First-principles data

Measurements on Cu2O (Pn-3m) find a highest zone-centre phonon of 605 cm⁻¹ (cuprite, single crystal, infrared reflectance with Kramers-Kronig transformation).
Task: estimate the rigid-ion Morse (force field) result for Cu2O [Pn-3m] (remark: without LO-TO splitting).
Answer: top zone-centre optical mode 706 cm^-1

Q: What does MACE-MPA-0 (machine-learned potential) give for ordered Hf0.5Zr0.5Ge0.5Si0.5 [P4/mmm]?
A: The arithmetic mean of the Voigt and Reuss shear moduli is 58.77 GPa, the VRH Young's modulus is 149.4 GPa, the elastic stiffness c11 is 185.5 GPa, the elastic stiffness c12 is 121.9 GPa, the elastic stiffness c13 is 22.90 GPa and the elastic stiffness c33 is 272.2 GPa.

Experimentally, AlN (P63mc) at ambient pressure has a volume of 10.43 Å³/atom (diffraction).
Task: estimate the MEAM (force field) result for wurtzite AlN (2 GPa).
Answer: mean atomic volume 10.4 Å³ per atom

Q: What does LDA give for TiAu2Al [Fm-3m] (remark: doubtful)?
A: The Fermi-surface average of vF is 4.269 10⁵ m/s.

Task: estimate the r²SCAN result for TiMoCu2 [P-6m2].
Answer: density 8.063 g/cm3, average nearest-neighbor distance 2.659 Å, cell parameter a 2.659 Å, unit-cell parameter c 9.111 Å and ⟨d⟩ from the Mo site to its 12 NNs 2.701 Å

As measured, NaBr (Fm-3m) at ambient pressure has a band gap of 7.1 eV.
Task: estimate the GW (G0W0 from PBE) result for rocksalt NaBr [Fm-3m] (2 GPa).
Answer: calculated band-gap energy 6.89 eV

Q: What does PBEsol give for AlB2N3 [I-4m2] ((100)-plane biaxial strain: +0.5%)?
A: The mean atomic volume is 7.3 Å³ per atom.

Task: estimate the SCAN result for SiO2 [I4_1/amd] (remark: doubtful: it includes the strain energy of another functional's geometry).
Answer: E − E_rutile 74.52 meV/atom

When Cu (Fm-3m) at ambient pressure is measured, the plasma energy is 9 eV (approximate, Drude plasma energy).
Task: estimate the PBEsol result for fcc Cu (4.5 GPa).
Answer: mean density of states in a window of roughly ±0.2 eV centred on EF 0.295 states/eV per atom, Fermi-surface average of vF 10.93 10⁵ m/s, ħω_p (directional average) 9.175 eV and (ρλ)_avg over directions 6.417 10⁻¹⁶ Ω m²

Task: estimate the r²SCAN result for KYO2 [R-3m].
Answer: mean atomic volume 16.0 Å³ per atom

Task: estimate the PBEsol result for Nb2BAs [P6_3/mmc].
Answer: ΔHf -0.76 eV/atom

Measurements on unstrained YIn3 (Pm-3m) find a volume of 24.33 Å³/atom (diffraction).
Q: What does LDA give for AuCu3-type YIn3 [Pm-3m] (+0.5% biaxial strain in the (001) plane)?
A: The mean atomic volume is 23.2 Å³ per atom.

Q: What does MACE-MPA-0 (machine-learned potential) give for SrGa4 [I4/mmm]?
A: The ΔHf is -0.43 eV/atom.

In experiments on Ag2O (Pn-3m), the volume is 17.98 Å³/atom (diffraction).
Task: estimate the LDA result for anti-CdI2-type Ag2O.
Answer: mean atomic volume 13.1 Å³ per atom

Experiment gives TiAl3 (I4/mmm) a resistivity of 20 μΩ cm (film, approximate value).
Task: estimate the PBEsol result for D022 TiAl3 (uniaxial strain ∥ [001]: +1.6%).
Answer: electron-phonon resistivity at 300 K 9.7 uOhm cm

Q: What does PBEsol give for Ba2Mg4BiAs3 [Cm]?
A: The arithmetic mean of the Voigt and Reuss shear moduli is 30.68 GPa, the VRH Young's modulus is 74.89 GPa, the highest phonon frequency at q = 0 for the cell used in the calculation is 285.0 cm^-1, the mixing enthalpy with respect to P-3m1 BaMg2Bi2 and P-3m1 BaMg2As2 is 22.20 meV/atom, the Poisson's ratio (Hill) is 0.221 and the longitudinal wave speed cL in a polycrystal is 4.238 km/s.

Task: estimate the GFN1-xTB (tight binding) result for fluorite-type CoSi2 (15 GPa) (remark: without LO-TO splitting).
Answer: top zone-centre optical mode 405 cm^-1

Measurements on BN (hexagonal (h-BN), P63/mmc) find a smallest direct gap of 6.4 eV (film, 300 K, photocurrent spectroscopy).
Q: What does HSE06 give for BN [F-43m] (at 4 GPa)?
A: The calculated direct band gap is 10.59 eV.

Experiment gives unstrained Cd (P63/mmc) a volume of 21.59 Å³/atom (diffraction).
Task: estimate the PET-OMAD-S (machine-learned potential) result for hcp Cd [P63/mmc] (+0.75% biaxial strain in the (10-10) plane).
Answer: mean atomic volume 21.1 Å³ per atom

Task: estimate the PBE result for W2IrPt [Pmm2].
Answer: ΔHf -0.28 eV/atom

Q: What does PET-OMat-S (machine-learned potential) give for rocksalt SrSe ((001)-plane biaxial strain: -2.4%)?
A: The E(ε) − E(0) is 12.28 meV/atom and the average in-plane normal stress (+ tensile, − compressive) is -2.838 GPa.

Q: What does PBEsol+SOC give for rock-salt ZrC [Fm-3m]?
A: The mean density of states in a window of roughly ±0.2 eV centred on EF is 0.149 states/eV per atom.

Q: What does PBEsol give for RuIr [P-3m1]?
A: The calculated band-gap energy is 0.00 eV.

Task: estimate the GW (G0W0 from PBE) result for B2PSb [R3m] (+3% equibiaxial strain in (0001), other strain components zero).
Answer: calculated band-gap energy 1.06 eV

Q: What does PET-OMAD-S (machine-learned potential) give for ordered K1.25Na0.75O [P-43m]?
A: The mean atomic volume is 18.8 Å³ per atom.

Q: What does PET-OMAD-S (machine-learned potential) give for MgZnO2 [R-3m] (-1.6% uniaxial strain along [1-100])?
A: The lowest zone-centre optic mode frequency (negative when imaginary) is 163.9 cm^-1.

Q: What does r²SCAN give for B2AsN [P-4m2]?
A: The mixing enthalpy with respect to F-43m BN and F-43m BAs is 762.3 meV/atom.

Task: estimate the PBEsol result for rock-salt CaS [Fm-3m].
Answer: average electronic part of the relative permittivity 5.208, static refractive index n(0) averaged over directions 2.282 and double refraction (ne − no) 0.000

Experimentally, CsF (Fm-3m) has a band gap of 9.9 eV.
Q: What does GW (G0W0 from PBE) give for NaCl-type CsF?
A: The calculated band-gap energy is 8.21 eV.

Task: estimate the PBEsol result for ordered Mo0.5W0.5C [P-3m1].
Answer: ΔHf -0.06 eV/atom

Q: What does MACE-MPA-0 (machine-learned potential) give for TaCoCuAl [P4mm]?
A: The arithmetic mean of the Voigt and Reuss shear moduli is 79.37 GPa, the VRH Young's modulus is 207.7 GPa, the elastic stiffness c11 is 252.5 GPa, the elastic stiffness c12 is 133.3 GPa, the elastic stiffness c13 is 142.7 GPa and the elastic stiffness c33 is 289.4 GPa.

Task: estimate the r²SCAN result for TiNbSi [P3m1].
Answer: ΔHf -0.10 eV/atom